{"formula": "tetragonal HfTiNbN3", "sg": "I4mm", "xc": "PET-OMat-S (machine-learned potential)", "formation energy [eV per atom]": -1.52}
{"formula": "orthorhombic Mg2CdZnO4(010) surface", "sg": "Amm2", "case": "thickness t = 12.0 Å", "xc": "PBE+D3", "ionization potential [eV]": 5.45}
{"formula": "orthorhombic HfGe2(001) surface", "sg": "Cmcm", "case": "thickness t = 9.3 Å", "xc": "LDA", "mean distance to the nearest neighbour [Å]": 2.611, "distance between the film's outermost nuclei [Å]": 7.685, "shortest distance between two atoms [Å]": 2.500}
{"formula": "TiO2(B)", "case": "(110) facet, thickness t = 10.7 Å", "xc": "r2SCAN", "ionization potential [eV]": 7.61, "lab value": "TiO2 (P42/mnm): ionisation energy = 8.2 eV ((110) face)"}
{"formula": "orthorhombic PdGe(010) surface", "case": "thickness t = 5.4 Å", "xc": "revPBE", "work function [eV]": 4.19}
{"formula": "TaNb3Si4C8", "sg": "I-4m2", "xc": "PBEsol", "volume [Å³ per atom]": 12.2}
{"formula": "Ta2AsP", "case": "(11-20) surface slab, t ≈ 10 Å, outermost As atoms replaced with Sb", "xc": "PBEsol", "electron affinity [eV]": 4.38}
{"formula": "HgZnSSe", "sg": "R3m", "case": "neutral Hg vacancy, 28-atom cell, from the pure elements", "xc": "PBEsol", "formation energy [eV]": 2.47}